Simulation summary

[PET-OMat-S (machine-learned potential)] Ni₄Hg₃Sn₃ (space group P2/m, no. 10): incompressibility = 94 GPa
[PET-MAD-S 1.6 (machine-learned potential)] Y₃GeF₅ (space group P6̄2m, no. 189): incompressibility = 65 GPa
[GGA-PBEsol] ordered GeS₀.₅Se₀.₅ (space group P4/mmm, no. 123): incompressibility = 65 GPa
[r²SCAN] yttrium niobate (space group P2/c, no. 13): incompressibility = 162 GPa
[r²SCAN] Mg₃S₂Te (space group P3m1, no. 156): incompressibility = 49 GPa
[PET-MAD-S 1.6 (machine-learned potential)] Sr3CdF8 (space group Pm-3m): incompressibility = 81 GPa
[MACE-MPA-0 (machine-learned potential)] NbTi3Si2Ge2 (space group Pmmm): incompressibility = 135 GPa
[MACE-MPA-0 (machine-learned potential)] LuTl₃ (space group Pm3̄m, no. 221): incompressibility = 51 GPa
[PET-MAD-S 1.6 (machine-learned potential)] ordered Hf₀.₅Zr₀.₅S₁.₇₅Se₀.₂₅ (space group Cm, no. 8): incompressibility = 45 GPa
[DFT-LDA] α-calcium digermanide: incompressibility = 58 GPa
[DFT-LDA] bcc tungsten: incompressibility = 345 GPa [measured: bulk modulus 300 GPa (single crystal, from single-crystal elastic constants)]
[SevenNet-0 (machine-learned potential)] Ga3V3N8 (space group P-6): incompressibility = 117 GPa
[MACE-MPA-0 (machine-learned potential)] ordered Sn₀.₅Ge₁.₅SiN₄ (space group Pm, no. 6): incompressibility = 151 GPa
[GGA-PBE] ordered Si₀.₅Ge₀.₅ (space group R3̄m, no. 166): incompressibility = 75 GPa
[PET-OMat-S (machine-learned potential)] nickel(II) oxide (space group P4₂/mmc, no. 131): incompressibility = 141 GPa [measured: NiO (Fm-3m): bulk modulus 185 GPa (from the lattice parameter under pressure)]
[EAM (force field)] Fe2CoPt (space group Cmcm): incompressibility = 241 GPa
[rev-vdW-DF2] omega-phase titanium: incompressibility = 118 GPa [measured: bulk modulus 138 GPa (ω)]
[PET-MAD-S 1.6 (machine-learned potential)] Sn2Te2SeS (space group Pm): incompressibility = 22 GPa
[MACE-MPA-0+D3(BJ) (machine-learned potential)] Cu₂GaTlS₄ (space group I4̄, no. 82): incompressibility = 72 GPa
[PET-OMAD-S (machine-learned potential)] In₂GaSb₂As (space group Imm2, no. 44): incompressibility = 45 GPa
[GGA-PBEsol] CoF2 (space group P42/mnm): incompressibility = 118 GPa [measured: bulk modulus 102 GPa]
[MACE-MPA-0 (machine-learned potential)] Ba3HfTi2O9 (space group Cm): incompressibility = 104 GPa
[PET-OMat-S (machine-learned potential)] Fe₃PtNi₂ (space group C2/m, no. 12): incompressibility = 169 GPa
[SevenNet-l3i5 (machine-learned potential)] HfPtSi (space group Pnma, no. 62): incompressibility = 189 GPa
[SevenNet-l3i5 (machine-learned potential)] SrPbZrHfO₆ (space group Pm, no. 6): incompressibility = 131 GPa
[MACE-MPA-0 (machine-learned potential)] ordered Mg₀.₅Hg₀.₅Se₀.₅Te₀.₅ (space group P3m1, no. 156): incompressibility = 38 GPa
[MACE-MPA-0 (machine-learned potential)] NbW₃Si₈ (space group Cmmm, no. 65): incompressibility = 285 GPa
[Stillinger-Weber (force field)] ordered Hg₀.₅Zn₀.₅Se (space group P3m1, no. 156), P3m1 chemical order, 38% hetero-pairs: incompressibility = 59 GPa
[GGA-PBE] ordered Ga₀.₅Al₀.₅As₀.₅Sb₀.₅ (space group Pmm2, no. 25): incompressibility = 53 GPa
[PET-OMAD-S (machine-learned potential)] SrHfC3N6 (space group R3): incompressibility = 36 GPa
[SevenNet-l3i5 (machine-learned potential)] LiNbCl₃ (space group P6₃/mmc, no. 194): incompressibility = 24 GPa
[GGA-PBEsol] Sc2CS (space group P3m1): incompressibility = 83 GPa